| Crystal | Space group | System | Method | Remark | Result | lab value |
|---|---|---|---|---|---|---|
| Ag2AuIn | P4/mmm | - | HSE06 hybrid DFT | - | mean density of states in a window of roughly ±0.2 eV centred on EF 0.239 states/eV per atom; ⟨vF⟩ 14.42 10⁵ m/s | - |
| orthorhombic C14H9I | Pnma | at a pressure of 1.5 GPa | DD-RSH-CAM | - | computed lowest direct band-gap energy E_dir 4.024 eV | - |
| monoclinic CuCr2S4 | P2/m | - | SCAN | - | computed energy band gap 0.0 eV | CuCr2S4 (spinel, Fd-3m): band gap 0 eV (metallic, no gap) |
| monoclinic CrAuSe4 | P2/m | parallel magnetic moments | DFT-LDA | - | largest on-site spin moment 2.538 μB | - |
| hexagonal MoN | P6_3/mmc | -1.5% (11-20) biaxial strain, out-of-plane dimension fixed | r2SCAN meta-GGA | - | mean density of states in a window of roughly ±0.2 eV centred on EF 0.344 states/eV per atom; average in-plane normal stress (+ tensile, − compressive) -14.96 GPa | - |
| tetragonal CaSc2In4 | I4/mmm | - | DFT (PBEsol) | - | elastic tensor component C33 83.14 GPa; elastic tensor component C44 33.61 GPa; Poisson's ratio (Hill) 0.263; speed of sound (longitudinal, polycrystalline) 4.240 km s⁻¹; transverse acoustic velocity vT in polycrystalline form 2.405 km s⁻¹; elastic-constant Debye temperature TD 275.9 K | - |
| cubic TaMoNiAl | F-43m | - | r2SCAN meta-GGA | - | B0 196 GPa | - |
| tetragonal Nb3B2 | P4/mbm | - | OFR2 | - | formation enthalpy -0.7 eV/atom | - |
| In3GaAs3Bi | P4/mmm | - | DFT (PBEsol) | doubtful: two programs disagree under PBEsol | extinction coefficient at 589 nm 5.593 | - |
| monoclinic In5BP6 | C2/m | - | AM05 | - | mean density of states in a window of roughly ±0.4 eV centred on EF 0.350 states/eV per atom | - |
| orthorhombic Cr5Sn | Cmmm | - | SevenNet-l3i5 (machine-learned potential) | - | frequency of the lowest Γ-point optical mode (negative values denote imaginary frequencies) 93.62 cm-1 | - |
| 2H-ScCuO2 | - | ε = +1.5% along [0001], all other strain components zero | M06-2X | doubtful: the step to a band edge, which was taken from another method's bands, may not hold here | computed lowest direct band-gap energy E_dir 7.078 eV | unstrained ScCuO2 (3-layer polytype, R-3m): optical gap 3.88 eV (powder, UV-vis absorption spectra) |